Simulation summary

Crystal; Symmetry; Functional; Atomic volume [Å³/atom]; expt.
Zr2CuO5; P2_1/c, no. 14; r2SCAN+U+rVV10; 11.4; -
BaAgCuGeS4; I-4; HSE06; 22.7; -
Ca7BaN4Br4; R3m, no. 160; r2SCAN; 21.6; -
Ti3WRu3; R-3; r2SCAN; 14.7; -
Hf3Ga4O12; C2/m, no. 12; r2SCAN; 12.1; -
InSc3BaON; P4/nmm, no. 129; r2SCAN; 20.2; -
CdLa3P3Te; R3m, no. 160; r2SCAN; 29.1; -
GaNiSi; Pnma, no. 62; r2SCAN; 13.6; -
Pd6B; C2/c, no. 15; r2SCAN+rVV10; 13.8; -
PtCs2Ge3; P-62m, no. 189; r2SCAN+rVV10; 32.4; -
ZrTc4Ge2; C2/m; r2SCAN; 15.9; -
CuAlGeSiP4; Pc; r2SCAN; 18.9; -
alpha-cerium metal; -; r2SCAN; 25.4; Ce (P63/mmc): volume = 34.38 Å³/atom (diffraction)
Al5GaIn5ScO18; Cm, no. 8; r2SCAN; 11.8; -
AlRu2B2; Cmmm, no. 65; r2SCAN; 10.5; -
RbSbTe2; R-3m, no. 166; r2SCAN+rVV10; 36.8; -
ScInZr2N2; P63/mmc; r2SCAN; 15.4; -
ordered Hg0.75Zn0.25Se; I-42m, no. 121; r2SCAN+rVV10; 27.2; -
InTlCs2F6; Fm-3m, no. 225; r2SCAN; 21.1; -
W3TaKO12; R-3, no. 148; HSE06; 16.1; -
AcTlTe2; R-3m, no. 166; r2SCAN+rVV10; 39.9; -
bismuth oxide fluoride; Pnma, no. 62; r2SCAN+D4; 14.4; BiOF (P4/nmm): volume = 14.57 Å³/atom (diffraction)
PbBa4Sb2; I-42d, no. 122; r2SCAN; 42.6; -
BiAl2S4; P4/nnc; r2SCAN; 24.8; -